First-principles data

Task: estimate the GW (G0W0@PBE) result for ordered W$_{0.5}$Mo$_{0.5}$Te$_{2}$ (No. 187) ((0001) biaxial strain, ε$_{∥}$ = +3%, ε$_{⊥}$ = 0).
Answer: calculated energy gap 0.89 eV

Task: estimate the PW91 result for TiSiC$_{2}$ (No. 186) (-4.5% [1$\bar{1}$00] uniaxial strain, lateral dimensions fixed).
Answer: calculated energy gap 0.81 eV

Q: What does vdW-DF-cx give for NiCu3 (Cmmm) (at 1.5 GPa)?
A: The calculated energy gap is 0.00 eV.
As measured, Cu0.75Ni0.25 (alloy, Fm-3m) at ambient pressure has a band gap of 0 eV (metallic, no gap).

Task: estimate the mBJ result for CdZnAl$_{4}$O$_{8}$ (No. 216) (at 20 gigapascals).
Answer: calculated energy gap 5.55 eV

Q: What does HSE06@PBE give for MgCd$_{2}$ZnTe$_{4}$ (No. 82) (biaxially strained by -1% in the (001) plane)?
A: The calculated energy gap is 1.82 eV.

Task: estimate the HSE06@PBE result for Sn$_{3}$Ge$_{5}$Se$_{7}$Te (No. 6) (under +3.6% shear between [100] and [010]) (remark: doubtful: the k-points may have missed a band edge, or a crossing of bands).
Answer: calculated energy gap 0.99 eV

Q: What does LAK give for MgO (magnesium monoxide) (No. 186)?
A: The calculated energy gap is 4.29 eV.
In experiments on MgO (Fm-3m), the band gap is 7.7 eV (approximate).

Q: What does PBE give for AgScO$_{2}$ (No. 166) (lattice fixed to that of AgInO$_{2}$)?
A: The calculated energy gap is 1.98 eV.
As measured, unstrained AgScO2 (R-3m) has an optical gap of 3.8 eV (powder, diffuse reflectance).

Q: What does HSE06@PBE give for ordered Ba$_{0.5}$Ca$_{0.5}$O (No. 123) (lattice fixed to that of BaSrO$_{2}$)?
A: The calculated energy gap is 3.83 eV.

Q: What does PBEsol give for HfTa$_{2}$Nb$_{2}$C$_{5}$ (No. 1) (Cm site ordering)?
A: The calculated energy gap is 0.00 eV.

Q: What does HSE06@PBE give for cubic barium zirconium oxide (No. 221) (initial space group R3m)?
A: The calculated energy gap is 4.97 eV.
In experiments on BaZrO3 (Pm-3m), the band gap is 5.33 eV (cubic perovskite).

Q: What does PBE give for CuTlAl (No. 69)?
A: The calculated energy gap is 0.00 eV.

Task: estimate the PW91 result for Al$_{3}$GaSb$_{2}$As$_{2}$ (No. 42) (biaxially strained by -0.8% in the (001) plane).
Answer: calculated energy gap 0.50 eV

Task: estimate the HSE06@PBE result for anhydrous sodium sulfate-V (biaxially strained by +3% in the (001) plane).
Answer: calculated energy gap 6.91 eV

Task: estimate the HSE06@PBE result for CuAu-type In$_{0.5}$Ga$_{0.5}$P.
Answer: calculated energy gap 1.48 eV
Experimentally, In0.5Ga0.5P (alloy, F-43m) has a band gap of 1.98 eV.

Task: estimate the r2SCAN result for ordered Ge$_{2.5}$Si$_{0.5}$N$_{4}$ (No. 6).
Answer: calculated energy gap 2.57 eV

Q: What does PBE give for LaRu$_{2}$Ge$_{2}$ (No. 139) (biaxially strained by +1% in the (110) plane)?
A: The calculated energy gap is 0.00 eV.

Task: estimate the r2SCAN result for an isolated sheet of TiSeTe.
Answer: calculated energy gap 0.48 eV

Task: estimate the SCAN result for ordered InAs$_{0.75}$Sb$_{0.25}$ (No. 8) ([100] axis strained uniaxially by +1.6%).
Answer: calculated energy gap 0.00 eV

Q: What does PW91 give for Y$_{2}$Sc$_{2}$InN$_{5}$ (No. 107) (biaxially strained by +1% in the (001) plane)?
A: The calculated energy gap is 0.33 eV.

Q: What does LDA give for baddeleyite-type titanium(IV) oxide?
A: The calculated energy gap is 2.09 eV.
Experimentally, TiO2 (anatase, I41/amd) has a band gap of 3.23 eV.

Q: What does B3LYP+D3(BJ) give for Zr3GeO8 (P4/mmm) (at 4.5 GPa) (remark: doubtful: the step to a band edge, which was taken from another method's bands, may not hold here)?
A: The calculated energy gap is 1.94 eV.

Q: What does HSEsol give for Na$_{2}$AuScF$_{6}$ (No. 225)?
A: The calculated energy gap is 2.56 eV.

Task: estimate the PBEsol result for monoclinic cobalt monogermanide ((001) biaxial strain, ε$_{∥}$ = -2.4%, ε$_{⊥}$ = 0).
Answer: calculated energy gap 0.00 eV
In experiments on unstrained CoGe (P213), the band gap is 0 eV (metallic, no gap).